First-principles data

formula & space group & system & method & remark & maximum zone-center phonon frequency (no LO-TO splitting) [cm^-1] & measured \\
\hline
GeSSe & P3m1 & - & rev-vdW-DF2 & without LO-TO splitting & 332 & - \\
Cu$_{2}$MoTi & #99 & - & EAM (force field) & doubtful: it relaxed to a cell whose proportions differ from the given one's by over 8%; without LO-TO splitting & 245 & - \\
ordered MgTe$_{0.25}$Se$_{0.75}$ & #215 & - & PBEsol+D3 & without LO-TO splitting & 333 & - \\
InTe & Fm-3m & - & r2SCAN meta-GGA & without LO-TO splitting & 82 & - \\
As$_{2}$Nb$_{5}$P$_{4}$Ta & #44 & - & SevenNet-l3i5 (machine-learned potential) & without LO-TO splitting & 344 & - \\
ordered Zr$_{0.25}$Ti$_{1.75}$N & #38 & -1% strain applied along the [001] axis & DFT (PBE) & without LO-TO splitting & 628 & - \\
AlGa$_{3}$P$_{6}$Sb$_{2}$ & #1 & - & PET-OMat-S (machine-learned potential) & without LO-TO splitting & 402 & - \\
Föppl-structure LiO & - & - & DFT (PBEsol) & without LO-TO splitting & 830 & highest zone-centre phonon = 790 cm⁻¹ (powder, Raman) \\
NSc$_{3}$Sn & #221 & - & PET-OMat-S (machine-learned potential) & without LO-TO splitting & 461 & - \\
Ge$_{2}$HfTa & #123 & - & DFT (PBEsol) & without LO-TO splitting & 260 & - \\
CdNiZn$_{2}$ & #123 & - & PET-OMat-S (machine-learned potential) & without LO-TO splitting & 201 & - \\
In2PAs & P-4m2 & -1% biaxial strain in the (110) plane & PET-OMAD-S (machine-learned potential) & without LO-TO splitting & 302 & - \\